DFT results

Q: What does r2SCAN+SOC give for a (100)-oriented triclinic BiAu5S4 surface (No. 2) (12.1 Å thick film) (remark: doubtful: it includes the strain energy of another functional's geometry)?
A: The E_surf is 0.25 J m-2.

Task: estimate the HSE06 result for CaZr2TeO8 (Cmmm).
Answer: calculated widest band gap in the vicinity of the Fermi level 3.940 eV and calculated energy gap between occupied and unoccupied states 3.940 eV

Task: estimate the BLYP result for tetragonal AlNb2Sb3 (No. 115).
Answer: N(E) within ~0.4 eV of E_F 0.298 states/eV per atom

Task: estimate the r²SCAN result for the (11-20) surface of Na2ZrTeO6 (R-3) (11.1 Å film).
Answer: electron affinity 4.03 eV

Q: What does PBEsol give for tetragonal PtIr6Fe (No. 123)?
A: The N(E) within ~0.4 eV of E_F is 1.164 states/eV per atom, the electron spin polarization in an energy window around E_F is 14.36 % and the largest atomic spin magnetic moment is 2.061 Bohr magnetons.

Q: What does HSE06 give for orthorhombic ordered AlP0.75As0.25 (No. 38)?
A: The calculated widest band gap in the vicinity of the Fermi level is 2.067 eV and the calculated energy gap between occupied and unoccupied states is 2.067 eV.

Q: What does PBEsol give for the (10-11) surface of Na2ThAs2 (P-3m1) (13.7 Å film)?
A: The E_vac − E_VBM is 4.36 eV.

Task: estimate the r²SCAN result for tetragonal Pt4Rh4Mo (No. 139).
Answer: enthalpy of formation -0.20 eV atom⁻¹

Q: What does PBEsol give for CaTaNi4Pd2 (P-4m2)?
A: The V/N is 13.7 Å^3/atom.

Q: What does PBEsol give for Ti_V (site 2 of 3) in monoclinic AlV5 (No. 12) (1 out of 20)?
A: The energy of substitution is 0.07 eV.

Task: estimate the PET-OMat-S (machine-learned potential) result for monoclinic Ti6C5 (No. 12) (remark: without LO-TO splitting).
Answer: highest phonon wavenumber at q = 0 (without LO–TO splitting) 712 cm⁻¹

Task: estimate the PBEsol result for N substituting for C in Mo2GaC (R3m) (1 in 7).
Answer: N(E) within ~0.4 eV of E_F 0.590 states/eV per atom

Task: estimate the BEEF-vdW result for a (110)-oriented tetragonal Al4Y5La surface (No. 123) (10.0 Å thick film).
Answer: work function Φ 3.47 eV

Q: What does r²SCAN give for the (010) surface of Sc5AlN6 (Cmmm) (19.8 Å film)?
A: The E_vac − E_VBM is 3.45 eV.

Q: What does PET-OMat-S (machine-learned potential) give for tetragonal NbTi2C2N (No. 107) (remark: without LO-TO splitting)?
A: The highest phonon wavenumber at q = 0 (without LO–TO splitting) is 643 cm⁻¹.

Task: estimate the PBEsol result for Ba3AuAg3 (C2/m) (remark: without LO-TO splitting).
Answer: highest phonon wavenumber at q = 0 (without LO–TO splitting) 147 cm⁻¹

Q: What does HSEsol give for a (111) slab of Al2Ir6B (around 9 Å in thickness, indices relative to the ordered structure's axes, outermost Al exchanged for Ga)?
A: The calculated band gap E_g is 0.00 eV.

Q: What does r²SCAN give for a (100)-oriented tetragonal ordered In0.8Al0.2As surface (No. 82) (4.7 Å thick film)?
A: The calculated band gap E_g is 0.00 eV.

Task: estimate the HSEsol result for Rb2TeBr6 (I4/m).
Answer: calculated band gap E_g 2.79 eV
In experiments on Rb2TeBr6 (Fm-3m), the optical gap is 2.07 eV (powder, UV-visible absorption edge).

Task: estimate the HSE12s result for the (11-20) surface of SrGaSi (P-6m2) (16.6 Å film) (remark: doubtful: it includes the strain energy of another functional's geometry).
Answer: E_surf 0.80 J m-2

Q: What does LDA give for a (10-10)-oriented rhombohedral AgRbF2 surface (No. 166) (7.1 Å thick film)?
A: The electron affinity is 3.49 eV.

Task: estimate the PET-MAD-S 1.6 (machine-learned potential) result for V_Rh[0] in tetragonal Co2RhNb (No. 123) (pure-element reservoirs, 32-atom supercell).
Answer: formation enthalpy 2.87 eV

Q: What does HSE06 give for Ge_Ni[0] (site 2 of 3) in monoclinic Ni3Pd2Ru3Ge8 (No. 6) (pure-element reservoirs, 32-atom supercell) (remark: doubtful: it includes the strain energy of another functional's geometry)?
A: The formation enthalpy is 2.70 eV.

Task: estimate the vdW-DF-cx result for Cr3Si-type PtV3.
Answer: N(E) within ~0.4 eV of E_F 1.237 states/eV per atom